Simulation summary

crystal & symmetry & system & functional & remark & result & lab value \\
\hline
Cu & Fm-3m & +1% uniaxial strain along [110] & LDA & - & electronic density of states near the Fermi level (within about 0.2 eV) 0.277 states/eV per atom; average Fermi velocity 11.54 10⁵ m/s; directionally averaged bare plasma frequency 9.472 eV; mean ρ$_0$ × λ over crystal directions 6.364 10⁻¹⁶ Ω m²; E$_{strain}$ 0.616 meV atom⁻¹; uniaxial stress (tension positive) 1.883 GPa & unstrained Cu (Fm-3m): plasma energy = 9 eV (approximate, Drude plasma energy) \\
trigonal PbBeZn$_2$S$_4$ & P3m1, #156 & - & r²SCAN & - & enthalpy of formation -0.82 eV per atom & - \\
ScI3 & R-3 & +3% biaxial strain in the (0001) plane & LDA & - & mean atomic volume 36.4 A^3/atom & - \\
tetragonal Cd$_3$Mg$_2$SeTe$_4$ & I$\bar{4}$m2, #119 & at 1 gigapascals & r²SCAN & without LO-TO splitting & highest-frequency Γ mode without LO–TO splitting 278 1/cm & - \\
monoclinic BiSb$_3$Se$_4$Te$_2$ & Pm, #6 & - & HISS & - & computed minimum direct band gap 0.998 eV & - \\
rhombohedral lead zirconate & R3m, #160 & - & HSE & - & mean atomic volume 14.7 A^3/atom & PbZrO3 (Pbam): volume = 14.25 Å³/atom (300 K, diffraction) \\
rhombohedral Mg$_4$ZnO$_5$ & R$\bar{3}$m, #166 & biaxially strained by +0.8% in the (0001) plane & r²SCAN & - & E$_{strain}$ 1.351 meV atom⁻¹; mean in-plane stress σ$_∥$ (positive = tensile) 3.168 GPa & - \\
orthorhombic CsK$_3$H$_3$Br & Pmmm, #47 & - & PET-MAD-S 1.6 (machine-learned potential) & - & mean atomic volume 29.3 A^3/atom & - \\
monoclinic WNi$_2$Pt$_2$ & C2/m, #12 & - & WC & - & electronic density of states near the Fermi level (within about 0.4 eV) 0.887 states/eV per atom & - \\
trigonal ZrSnPtS$_6$ & P3m1, #156 & +2.25% shear deformation between [11$\bar{2}$0] and [1$\bar{1}$00] & HSE06+D3(BJ) & - & computed minimum direct band gap 1.820 eV; E$_{strain}$ 2.116 meV atom⁻¹; shearing stress 1.498 GPa & - \\
hexagonal lithium peroxide & P$\bar{6}$m2, #187 & at 8 gigapascals & r²SCAN & doubtful & direction-averaged lattice contribution to the thermal conductivity at 300 K 13.51 W/m·K; lattice thermal conductivity κ$_L$ along c at 300 K 13.90 W/m·K; isotopically pure lattice thermal conductivity κ$_{pure}$ at 300 K, averaged over x, y and z 13.68 W/m·K & - \\
orthorhombic PdAu$_5$ & Cmmm, #65 & - & GGA-PBEsol & - & electronic density of states near the Fermi level (within about 0.2 eV) 0.322 states/eV per atom & - \\
hexagonal Mg$_4$PtCuGe$_2$ & P$\bar{6}$m2, #187 & - & PET-OMat-S (machine-learned potential) & - & bulk modulus 72 GPa & - \\
cubic Fe$_2$CoSi & F$\bar{4}$3m, #216 & in the Fe$_2$CoGe lattice & GGA-PBEsol & - & electronic density of states near the Fermi level (within about 0.2 eV) 0.446 states/eV per atom; average Fermi velocity 3.841 10⁵ m/s; spin polarization around the Fermi energy 41.01 %; largest atomic spin magnetic moment 2.678 μ_B & - \\
antiperovskite Ni$_3$ZnC & - & biaxially strained by +0.8% in the (001) plane & SCAN & - & electronic density of states near the Fermi level (within about 0.2 eV) 0.916 states/eV per atom & - \\
tetragonal Mg$_2$CdZnTe$_4$ & I$\bar{4}$, #82 & - & r²SCAN & without LO-TO splitting & highest-frequency Γ mode without LO–TO splitting 262 1/cm & - \\
tetragonal Ta$_2$Nb$_4$MoW$_5$ & I4/mmm, #139 & - & GGA-PBEsol & - & electronic density of states near the Fermi level (within about 0.4 eV) 0.716 states/eV per atom; max. Γ phonon freq. (computed cell) 249.7 1/cm; ΔH$_{mix}$ relative to TaNb$_2$Mo$_3$ (P4/mmm) and TaNb$_2$W$_3$ (P4/mmm) 0.433 meV atom⁻¹ & - \\
tetragonal Cd$_2$SeTe & I$\bar{4}$2d, #122 & at 1 gigapascals & r²SCAN & - & mean atomic volume 31.2 A^3/atom & - \\
trigonal Sn$_3$Ge$_4$C & P3m1, #156 & - & SevenNet-0 (machine-learned potential) & doubtful: it relaxed to a cell whose proportions differ from the given one's by over 8%; without LO-TO splitting & highest-frequency Γ mode without LO–TO splitting 491 1/cm & - \\
orthorhombic AuC$_2$N$_3$ & Cmcm, #63 & under biaxial strain of +2.4% in the (001) plane, other dimensions fixed & r²SCAN+D3(BJ) & without LO-TO splitting & highest-frequency Γ mode without LO–TO splitting 2430 1/cm & - \\
rhombohedral PdIn & R$\bar{3}$m, #166 & - & PET-OMAD-S (machine-learned potential) & - & G$_{VRH}$ 35.70 GPa; Hill Young's modulus E$_H$ 97.89 GPa; C11 149.7 GPa; C12 114.8 GPa; C44 57.46 GPa; Hill-averaged Poisson ratio 0.371 & - \\
monoclinic Na$_2$LaScSeS$_3$ & Pm, #6 & biaxially strained by +2% in the (010) plane & r²SCAN & - & lowest ω$_{opt}$(Γ) (< 0 if imaginary) 58.86 1/cm; average electronic part of the relative permittivity 5.226; long-wavelength refractive index n$_∞$ averaged over polarisation directions 2.286 & - \\
tetragonal CsSrH$_2$F & P4/mmm, #123 & at 0.5 gigapascals & DD-r²SCANH+SOC & - & computed minimum direct band gap 5.403 eV & - \\
tetragonal Ta$_2$W$_2$Cu & I4/mmm, #139 & - & MS-B86bl & - & mean atomic volume 15.8 A^3/atom & - \\